Simulation summary

Compound & Symmetry & Theory & Remark & Result & experiment \\
\hline
Mn$_{9}$Cu$_{2}$Al$_{5}$ (11-23) & R-3m & r²SCAN & - & surface formation energy 1.75 J/m² & - \\
Ba4Zn3Si20 & Pm-3n & r²SCAN & - & elastic shear modulus 59 GPa; E-modulus 141 GPa & - \\
Hg$_{2}$Mn$_{3}$O$_{8}$ & C2/m & r2SCAN+U & - & ΔH$_{f}$ -1.42 eV/atom & - \\
Hf$_{2}$ReIr (211) & Fm-3m & r²SCAN & - & surface formation energy 2.97 J/m² & - \\
Y$_{6}$Mg$_{3}$O$_{2}$N$_{2}$Se$_{6}$F$_{2}$ & P-1 & HSE & - & calculated minimum vertical gap between the valence and conduction bands 3.54 eV & - \\
Mg$_{2}$ZnBeTe$_{4}$ & I-4 & HSE & - & calculated minimum vertical gap between the valence and conduction bands 3.11 eV & - \\
Na$_{2}$CaMn$_{2}$GeV$_{2}$O$_{12}$ & I4$_{1}$/acd & HSE & - & calculated minimum vertical gap between the valence and conduction bands 2.65 eV & - \\
DyPaO$_{4}$ (111) & Fd-3m & r²SCAN & may be polar & surface formation energy 1.30 J/m² & - \\
La$_{3}$IrIn$_{4}$ & I4/mcm & r²SCAN & - & calculated band-gap energy 0.00 eV & - \\
V$_{3}$(BO$_{3}$)$_{2}$ & Pnnm & r2SCAN+U & - & maximum local moment m$_{max}$ 2.25 Bohr magnetons; J$_{s}$ 0.00 T; E(lowest non-FM order) − E(FM) -78 meV per magnetic atom & - \\
BeInI$_{3}$ & Pmma & r2SCAN+rVV10 & - & mass density 4.87 g/cc; energy above the lowest-energy combination of other phases 47 meV per atom; E$_{coh}$ 2.73 eV/atom & - \\
Li$_{2}$TbYTe$_{4}$ & Cm & HSE & 4f levels left out & calculated band-gap energy 1.28 eV & - \\
MnRhPdIn & P2$_{1}$/m & r²SCAN & - & ΔH$_{f}$ -0.56 eV/atom & - \\
InGaS$_{2}$ & P2$_{1}$/m & HSE & - & calculated band-gap energy 2.12 eV & - \\
Bi3CuW3TeO16 & P1 & r²SCAN & - & elastic shear modulus 40 GPa; E-modulus 100 GPa & - \\
BiVWO$_{7}$ & P2$_{1}$ & HSE & - & calculated minimum vertical gap between the valence and conduction bands 3.02 eV; calculated SOC-corrected band gap 2.62 eV & - \\
CoPt & R-3m & r²SCAN & - & ΔH$_{f}$ -0.02 eV/atom & CoPt (P4/mmm): formation enthalpy -25 kJ/mol (thermochemical compilation) \\
Ba$_{2}$ThZrO$_{6}$ & P2$_{1}$/c & HSE & - & total magnetic moment per atom 0.00 μ_B/atom & - \\
Ca$_{2}$Pd$_{6}$B & Fm-3m & r²SCAN & - & total magnetic moment per atom 0.00 μ_B/atom & - \\
BiTa$_{3}$O$_{9}$ & Pnma & HSE & - & calculated band-gap energy 4.14 eV & - \\
Mo$_{2}$N$_{3}$ & Cm & r²SCAN & - & mass density 7.19 g/cc; energy above the lowest-energy combination of other phases 23 meV per atom; E$_{coh}$ 5.62 eV/atom; density of states at the Fermi energy 0.04 per eV per atom & - \\
Ca3V12O29(BO3) & P1 & HSE & the magnetic order is undecided & maximum local moment m$_{max}$ 1.45 Bohr magnetons; J$_{s}$ 0.09 T; E(lowest non-FM order) − E(FM) 1 meV per magnetic atom & - \\
KVO$_{2}$(SeO$_{3}$) & P2$_{1}$ & HSE & - & calculated minimum vertical gap between the valence and conduction bands 4.24 eV; calculated SOC-corrected band gap 4.21 eV & - \\
Sr$_{2}$LuGaSe$_{5}$ & Cmc2$_{1}$ & r²SCAN & - & bulk elastic modulus 43 GPa & - \\